{"compound": "SrSn2Se4", "space_group": "Pnma", "method": "r2SCAN+rVV10", "average volume per atom [Å3/atom]": 32.7, "experimental value": "SrSn2Se4 (Fdd2): volume = 28.99 Å³/atom (293 K, diffraction)"}